According to DFT (r2SCAN), MgFeIr4Ga2 (P4/mmm) has an absorption of a small sphere in water (400 to 700 nm) of 11 μm²/μm³ and an absorption of a small sphere in water (700 to 1350 nm) of 4.9 μm²/μm³.
At the r2SCAN+rVV10 level, C₆H₈BrN (Pnma, orthorhombic) shows a nearest neighbours (H–N) of 1.05 Å, a nearest neighbours (C–H) of 1.08 Å, a nearest neighbours (C–C) of 1.38 Å and a nearest neighbours (H–Br) of 2.10 Å.
According to r2SCAN+rVV10, CuTe₂Cl (P2₁/c, monoclinic) has a field gradient Vzz (Cu) of 2.97 ×10²¹ V/m², a field gradient's asymmetry (Cu) of 0.21, a quadrupole coupling size (Cu) of 15.8 MHz, a highest NQR line (Cu) of 7.97 MHz, a field gradient Vzz (Cl) of 6.09 ×10²¹ V/m² and a field gradient's asymmetry (Cl) of 0.93.
At the r2SCAN + spin-orbit coupling level, FrAu₃Se₂ (P3̄m1, trigonal) shows a valence spin splitting of 0.00 meV, a valence spin splitting coefficient α of 0.00 eV Å, a conduction spin splitting of 0.00 meV and a conduction spin splitting coefficient α of 0.00 eV Å.
At the r2SCAN+U level, BaCoTe₂O₈ (C2/m, monoclinic) shows an elastic constant (C46) of -13.1 GPa.
At the DFT (r2SCAN) level, Sr2Ir2Cu (Immm) shows a unscreened plasma energy of free electrons of 4.04 eV, a least unscreened plasma energy over polarisations of 1.80 eV, a lowest plasmon of 9.02 eV, a sunlight absorbed by an opaque piece of 50 %, a daylight through a 10 nm film of 35 % and a width of hyperbolic range of 0.21 eV.
According to DFT (r2SCAN), La₂Ru₃ (Cmce, orthorhombic) has an elastic constant (C11) of 162 GPa, an elastic constant (C12) of 72.1 GPa, an elastic constant (C13) of 93.8 GPa, an elastic constant (C22) of 127 GPa, an elastic constant (C23) of 82.4 GPa and an elastic constant (C33) of 136 GPa.
According to DFT (r2SCAN), La₂PtSi (P2₁/m, monoclinic) has a states at Fermi level with spin-orbit coupling of 0.50 per eV per atom and a cohesive energy with spin-orbit coupling of 5.37 eV/atom.
According to hybrid DFT (HSE06), KSr₂LaTe₄ (P2/m, monoclinic) has a calculated band gap of 1.6 eV.
According to DFT (r2SCAN), Gd₂Ti₂O₇ (C2/m, monoclinic) has a shear modulus of 33.0 GPa, a Young's modulus of 90.7 GPa, a Poisson ratio of 0.37, a density of 5.19 g/cm³, a hydrostatic bulk modulus of 115 GPa and a universal anisotropy index of 1.7. Experiment gives Gd2Ti2O7 (Fd-3m) a density of 6660 kg/m³ and a bulk modulus of 176 GPa (high-pressure X-ray diffraction).
At the r2SCAN+rVV10 level, Rb₃La₂NpSe₆ (C2/m, monoclinic) shows an other spins edge below the valence band top of 1.25 eV and an other spins edge above the conduction band bottom of 0.14 eV.
At the r2SCAN+U+rVV10 shifted to the HSE06 gap level, C6H20CoN2O12 (P-1) shows an onset of direct absorption at 1 per μm of 5.54 eV, a calculated onset above band gap of 0.70 eV, an onset of direct absorption at 10 per μm of 6.59 eV, a direct absorption at 589 nm of 0.00 per μm and an efficiency of an ideal solar cell 0.5 μm thick by direct absorption of 0.0 %.
According to DFT (r2SCAN), Sr₂Ni₄InGe₃ (P4̄m2, tetragonal) has a permittivity at 633 nm (ε1) of -7.7 and a permittivity at 633 nm (ε2) of 12.
According to DFT (r2SCAN), Ag₂AuF₈ (C2/m, monoclinic) has an interband ε2 (3 eV) of 1.4 and an interband ε2 (5 eV) of 0.68.
At the DFT (r2SCAN) level, YCoRh₂B (P4/mmm, tetragonal) shows an energy of formation of -0.6 eV/atom.
According to r2SCAN+rVV10, PbInI₂Cl (Cmcm, orthorhombic) has a hole mass (along a) of 0.57 m_e, a hole mass (along c) of 1.1 m_e and a hole mass (along b) of 3.4 m_e.
According to DFT (r2SCAN), YbNiIn2 (Cmcm) has a colour CIELAB (L*) of 78, a colour CIELAB (a*) of -3, a colour CIELAB (b*) of 1 and a colour CIELAB (C*) of 3.
At the r2SCAN+rVV10 level, Rb₂UPuSe₄ (P2/m, monoclinic) shows a states at the Fermi level per eV per atom of its element (U 6d) of 0.12, a states at the Fermi level per eV per atom of its element (U 5f) of 0.45, a states at the Fermi level per eV per atom of its element (Pu 6d) of 0.058, a states at the Fermi level per eV per atom of its element (Pu 5f) of 1.60 and a states at the Fermi level per eV per atom of its element (Se 4p) of 0.027.
According to r2SCAN+rVV10, C28H28Cu2I2N6S2 (P-1) has a mean Bader basin volume (N) of 15.8 Å³, a mean Bader basin volume (H) of 6.5 Å³, a mean Bader basin volume (Cu) of 13.4 Å³, a mean Bader basin volume (C) of 9.7 Å³, a mean Bader basin volume (S) of 24.6 Å³ and a mean Bader basin volume (I) of 48.0 Å³.
According to r2SCAN+rVV10, C₈H₆F₈N₄O₈ (P2₁/c, monoclinic) has a mean Bader charge (C) of 1.29 e, a mean Bader charge (H) of 0.27 e, a mean Bader charge (O) of -0.82 e, a mean Bader charge (N) of -0.03 e and a mean Bader charge (F) of -0.66 e.
At the hybrid DFT (HSE06) level, CsK₂AgCl₄ (Cmcm, orthorhombic) shows a calculated least direct gap of 4.81 eV and a calculated band gap with spin-orbit coupling of 4.74 eV.
According to DFT (r2SCAN), Ba₂RhPdGe (P4/nmm, tetragonal) has an energy of formation of -0.6 eV/atom.
According to DFT (r2SCAN), Hf₆In₅Sb (Cmmm, orthorhombic) has a states at Fermi level with spin-orbit coupling of 0.52 per eV per atom.
According to DFT (r2SCAN), Zr₂AsTe (P6₃/mmc, hexagonal) has an energy of formation of -1.2 eV/atom.